Within PBEsol, AcOH in R-3m, #166 is found to have a volume of 17.2 A^3/atom.
CsLiSO4 in F-43m was studied in v2-sregTM (remark: doubtful), where its hole effective mass (harmonic mean over directions) equals 2.882 m_0.
Ta<sub>3</sub>Mo<sub>5</sub> in P4/mmm, #123 was studied in HSE12s+SOC, where its volume equals 16.2 A^3/atom.
Within LDA, Al4PAs2Sb in R3m (remark: doubtful: it includes the strain energy of another functional's geometry) is found to have a ΔE<sub>f</sub> of -0.38 eV/atom.
Mg<sub>3</sub>TiRh<sub>4</sub> in P4/mmm, #123 was studied in PBEsol, where its wavenumber of the lowest-lying optical phonon at the Brillouin zone centre (negative if imaginary) equals 121.2 cm-1, its ρ<sub>ab</sub> (phonon-limited, 300 K) equals 6.619 μΩ·cm, its c-axis electron-phonon resistivity at 300 K equals 6.593 μΩ·cm, its electron-phonon mass enhancement parameter λ equals 0.153 and its electron MFP at 300 K equals 19.95 nm.
AlZr<sub>2</sub>Ti in P4/mmm, #123 was studied in r2SCAN, where its electronic DOS in a window of about ±0.2 eV centered on the Fermi energy equals 1.047 states/eV per atom, its Fermi-surface average of v<sub>F</sub> equals 3.310 10⁵ m/s, its directionally averaged bare plasma frequency equals 4.683 eV, its intraband plasma energy for polarisation parallel to the basal plane equals 4.863 eV, its intraband plasma frequency ω<sub>p</sub> (E ∥ c) equals 4.301 eV and its bulk resistivity × MFP, directional mean equals 9.407 10⁻¹⁶ Ω m².
Within EAM (force field), TiMo<sub>7</sub> in P4/mmm, #123 is found to have a wavenumber of the lowest-lying optical phonon at the Brillouin zone centre (negative if imaginary) of 151.9 cm-1.
Within HISS, Sr2IrPtN2 in Pmmm is found to have an electronic DOS in a window of about ±0.4 eV centered on the Fermi energy of 0.222 states/eV per atom.
Within PBEsol, AgCuBr6 in R-3 (remark: without LO-TO splitting) is found to have a highest Γ-point phonon frequency of 203 cm-1.
PbSnAs2 in I-42d (on the lattice of CdSnAs2) was studied in PBEsol (remark: without LO-TO splitting), where its highest Γ-point phonon frequency equals 251 cm-1.
Ti<sub>3</sub>Ir<sub>2</sub>NiAl<sub>3</sub> in P-62m, #189 (+3% biaxial strain in the (0001) plane) was studied in r2SCAN, where its electronic DOS in a window of about ±0.2 eV centered on the Fermi energy equals 0.359 states/eV per atom, its ΔE vs. the undeformed cell equals 26.96 meV/atom and its half-trace of the in-plane stress tensor (compression negative) equals 9.402 GPa.
Within GAM, TaNbAs<sub>4</sub> in Cm, #8 (+3% uniaxial strain along [001]) is found to have a wavenumber of the lowest-lying optical phonon at the Brillouin zone centre (negative if imaginary) of 109.0 cm-1.
Within HSE06, BaLa2SnO6 in R3 (-3% uniaxial strain along [0001]) is found to have a calculated lowest direct bandgap of 5.133 eV.
SrCu2Te2 in P-3m1 was studied in LDA (remark: doubtful), where its m<sub>e</sub>* equals 0.42 m_0.
Within PBEsol, Ta<sub>2</sub>AsP in Imm2, #44 is found to have a volume of 16.2 A^3/atom.
Within r2SCAN+D3(BJ)-ATM, HfTiO4 in I-4m2 (remark: without LO-TO splitting) is found to have a highest Γ-point phonon frequency of 688 cm-1.
Within GFN1-xTB (tight binding), diamond cubic Sn (+1% biaxial strain in the (111) plane) is found to have a volume of 34.8 A^3/atom. In experiments on unstrained Sn (Fd-3m), the volume is 34.19 Å³/atom (diffraction).
Within r2SCAN, CaY<sub>2</sub>P in R-3m, #166 is found to have a ΔE<sub>f</sub> of -0.87 eV/atom.
Sc<sub>3</sub>TiAu<sub>4</sub> in P4/mmm, #123 was studied in AM05, where its electronic DOS in a window of about ±0.2 eV centered on the Fermi energy equals 0.916 states/eV per atom, its spin polarization P close to the Fermi level equals 9.74 % and its highest spin moment of any atom equals 0.743 μB.
Within PBEsol, VFeP in P6<sub>3</sub>/mmc, #194 is found to have a volume of 11.0 A^3/atom.
Within r2SCAN, BaCa2Zn2 in Cmmm is found to have a ΔE<sub>f</sub> of -0.18 eV/atom.
K4ZnSb2 in R-3m (+2% biaxial strain in the (10-10) plane, other dimensions held) was studied in r2SCAN (remark: doubtful), where its ε<sub>s</sub> equals 8.3.
rhombohedral Al<sub>4</sub>C<sub>3</sub> in R-3m, #166 (+2.4% uniaxial strain along [11-20]) was studied in r2SCAN, where its wavenumber of the lowest-lying optical phonon at the Brillouin zone centre (negative if imaginary) equals 178.6 cm-1, its Tr(κ<sub>L</sub>)/3 at 300 K equals 23.65 W/(m·K), its lattice thermal conductivity κ<sub>⊥</sub> (normal to c) at 300 K equals 23.70 W/(m·K), its c-axis component of the lattice thermal conductivity tensor at 300 K equals 23.56 W/(m·K) and its average lattice thermal conductivity of the isotopically pure crystal at 300 K equals 23.69 W/(m·K).
Ga<sub>4</sub>NP<sub>2</sub>Sb in P-4m2, #115 was studied in HSE03, where its calculated lowest direct bandgap equals 0.263 eV, its G<sub>Hill</sub> equals 51.21 GPa, its VRH Young's modulus equals 128.8 GPa, its C11 equals 170.1 GPa, its C12 equals 39.90 GPa and its C13 equals 63.17 GPa.